Calculated properties

Cu2TiO4 [Imma] by r2SCAN+U → bulk modulus B0 172 GPa
GdRuO4 [Pca21] by DFT-r2SCAN → bulk modulus B0 113 GPa
Ge3N4 [R-3m] by DFT-r2SCAN → bulk modulus B0 97 GPa [experimental value: Ge3N4 (γ, spinel, Fd-3m): bulk modulus 295 GPa (equation of state)]
Ni3O4 [C2/m] by r2SCAN+U → bulk modulus B0 189 GPa
V3SnSb2 [P21/m] by DFT-r2SCAN → bulk modulus B0 84 GPa
chalcopyrite CuAlS2 by DFT-r2SCAN → bulk modulus B0 88 GPa [experimental value: bulk modulus 99 GPa (chalcopyrite)]
Sc3AlO [Pm-3m] by DFT-r2SCAN → bulk modulus B0 109 GPa
Ba4CdScRuMoO12 [Pmmn] by r2SCAN+U+rVV10 → bulk modulus B0 150 GPa
InRhO2(OH)2 [Pm] by r2SCAN+rVV10 → bulk modulus B0 172 GPa
Ti3B2C2 [R-3m] by DFT-r2SCAN → bulk modulus B0 256 GPa
Ti2MnCuAl4 [P4/mmm] by DFT-PBEsol → bulk modulus B0 116 GPa
CaCu2O3 [Cmmm] by r2SCAN+U+rVV10 → bulk modulus B0 125 GPa
Li2AgAsS4 [I-4] by DFT-r2SCAN → bulk modulus B0 38 GPa
K4Ti2ZnAs4 [P-42m] by DFT-r2SCAN → bulk modulus B0 29 GPa
MnInAlSe4 [I-4] by r2SCAN+rVV10 → bulk modulus B0 37 GPa
TeO2 [P21/c] by r2SCAN+D4 → bulk modulus B0 127 GPa [experimental value: TeO2 (P41212): bulk modulus 46 GPa]
Ce2Mn3CoB12 [Pmm2] by DFT-r2SCAN → bulk modulus B0 214 GPa
Ti3MnFe4Co4AlSi3 [P4/mmm] by DFT-r2SCAN → bulk modulus B0 224 GPa
As2O5 [C2/c] by r2SCAN+rVV10 → bulk modulus B0 58 GPa [experimental value: As2O5 (P212121): bulk modulus 78.1 GPa]
GaGe14As [F-43m] by DFT-r2SCAN → bulk modulus B0 69 GPa
B6As [Cmce] by r2SCAN+rVV10 → bulk modulus B0 178 GPa [experimental value: B6As (rhombohedral (icosahedral)): bulk modulus 150 GPa (298 K, Vinet equation-of-state fit, up to 47 GPa, synchrotron X-ray diffraction)]
SrGe4 [R-3m] by DFT-r2SCAN → bulk modulus B0 57 GPa
Sc2ZrCu [Cmcm] by DFT-r2SCAN → bulk modulus B0 79 GPa
TiIn [P4/mmm] by DFT-PBEsol → bulk modulus B0 110 GPa
Ti5VN8 [F-43m] by DFT-r2SCAN → bulk modulus B0 248 GPa
Zr3Ta14Mn13 [P4/mmm] by DFT-r2SCAN → bulk modulus B0 202 GPa
Ir2MnGa [P4/mmm] by DFT-r2SCAN → bulk modulus B0 234 GPa
CrNbN [P4/nmm] by DFT-r2SCAN → bulk modulus B0 227 GPa
delta1-MoN by DFT-r2SCAN → bulk modulus B0 371 GPa [experimental value: MoN (P63mc): bulk modulus 345 GPa (powder, synchrotron X-ray diffraction in a diamond anvil cell)]
MgZrS3 [R-3] by DFT-r2SCAN → bulk modulus B0 78 GPa
Mn4AsPo2 [I4/mmm] by DFT-r2SCAN → bulk modulus B0 19 GPa
Ti6V6N11 [C2/m] by DFT-r2SCAN → bulk modulus B0 230 GPa